Calculated properties

Zn2Ge3Sn3O8 [P4mm] was studied in HSE06@PBE, where its theoretical smallest direct gap equals 1.796 eV.
Experiment gives C (Fd-3m) a smallest direct gap of 7.3 eV (diamond). cubic diamond (carbon) was studied in HSE06@PBE, where its theoretical smallest direct gap equals 6.945 eV.
Within TASK, Pb2GeS3 [P-3m1] is found to have a theoretical smallest direct gap of 0.803 eV.
Within B3LYP, PbSSeZn [R3m, no. 160] (keeping the PbSnSSe lattice) is found to have a theoretical smallest direct gap of 1.546 eV.
Within GW (G0W0 from PBE), aluminium orthophosphate [I-4, no. 82] ((001) in-plane biaxial strain of -2.25%) is found to have a theoretical smallest direct gap of 9.068 eV.
Within HSE06@PBE, In2AlGaO6 [R3] (+1.2% biaxial strain in the (0001) plane) is found to have a theoretical smallest direct gap of 3.487 eV.
Al2SeS [P-6m2] was studied in PBE+D3(BJ), where its theoretical smallest direct gap equals 2.329 eV.
Pb2ZrHfO6 [P4/mmm] was studied in HSE06, where its theoretical smallest direct gap equals 3.518 eV.
Within PBE, Al6P2NAs3 [P31m] (on the lattice of Ga6P2NAs3) is found to have a theoretical smallest direct gap of 0.621 eV.
aluminum orthotantalate [P-4m2, no. 115] (external pressure of 2.5 GPa) was studied in r2SCAN+rVV10, where its theoretical smallest direct gap equals 3.524 eV.
Measurements on unstrained AgAlTe2 (chalcopyrite, I-42d) find a band gap of 2.27 eV (300 K). Within HSE06@PBE, silver aluminum ditelluride [I-42d, no. 122] ((001) in-plane biaxial strain of -0.8%) is found to have a theoretical smallest direct gap of 1.888 eV.
LuScO3 [P2/m] was studied in PBEsol, where its theoretical smallest direct gap equals 3.940 eV.
CaZnGe2O6 [P4/mmm] was studied in PBE, where its theoretical smallest direct gap equals 1.450 eV.
Measurements on LiNbO3 (R3c) find a smallest direct gap of 4.12 eV (optical absorption). paraelectric lithium metaniobate [R-3c, no. 167] was studied in GW (G0W0 from PBE), where its theoretical smallest direct gap equals 3.853 eV.
Within r2SCAN, Ca2O6SnZr [P4/mmm, no. 123] (keeping the Pb2ZrSnO6 lattice) is found to have a theoretical smallest direct gap of 3.256 eV.
AsGa6P5 [P3m1, no. 156] ((0001) in-plane biaxial strain of +1%) was studied in HSE06@PBE, where its theoretical smallest direct gap equals 1.512 eV.
Mg4O8SiSn [P3m1, no. 156] was studied in r2SCAN, where its theoretical smallest direct gap equals 3.685 eV.
In experiments on MgSiN2 (Pna21), the smallest direct gap is 6.35 eV (film, optical transmittance). Within PBE+D3, beta-NaFeO2-type magnesium silicon nitride ([010] axis strained uniaxially by -1.2%) is found to have a theoretical smallest direct gap of 4.656 eV.
Within LDA, MoSTe [R3m, no. 160] ((0001) in-plane biaxial strain of +2.4%) is found to have a theoretical smallest direct gap of 1.277 eV.
Within PBE0@PBE, a nanosheet of gallium monotelluride is found to have a theoretical smallest direct gap of 3.179 eV.
Experiment gives Al0.75Ga0.25N (alloy, wurtzite, P63mc) a band gap of 5.25 eV (film, 300 K, deep-UV photoluminescence). Within PBEsol, GaAl3N4 [Pm] (+0.75% biaxial strain in the (001) plane) is found to have a theoretical smallest direct gap of 3.423 eV.
GeO2Zn [C2/m, no. 12] (external pressure of 3 GPa) was studied in HSE06@PBE, where its theoretical smallest direct gap equals 2.668 eV.
Pb2HfTiO6 [P4mm] was studied in B3LYP, where its theoretical smallest direct gap equals 4.489 eV.
O6Si2SnZn [C2/c, no. 15] ((100) in-plane biaxial strain of +1.5%) was studied in rSCAN, where its theoretical smallest direct gap equals 3.631 eV.
Within PBE0@PBE, BiHf2KO6 [Pmm2, no. 25] is found to have a theoretical smallest direct gap of 5.471 eV.
lead zirconate titanate 50/50 [I4mm, no. 107] was studied in PBEsol, where its theoretical smallest direct gap equals 2.594 eV.
Within PBE+D3(BJ), a nanosheet of tin(II) oxide (uniaxially strained by +4% along a shortest lattice vector) is found to have a theoretical smallest direct gap of 3.257 eV.
Hf3O8Zr [P-42m, no. 111] ((001) in-plane biaxial strain of -3.6%) was studied in GW (G0W0 from PBEsol), where its theoretical smallest direct gap equals 6.145 eV.
C5Si4Sn [R3m, no. 160] ((0001) in-plane biaxial strain of -1%) was studied in PBE, where its theoretical smallest direct gap equals 2.406 eV.
ScTaO4 [I-4m2] was studied in PBEsol, where its theoretical smallest direct gap equals 2.953 eV.
Within r2SCAN, O6SnSr2Ti [I4/m, no. 87] is found to have a theoretical smallest direct gap of 3.609 eV.
In the lab, MgO (rock-salt, Fm-3m) shows a band gap of 8.0 eV (approximate value). wurtzite MgO [P63mc] was studied in r2SCAN, where its theoretical smallest direct gap equals 4.141 eV.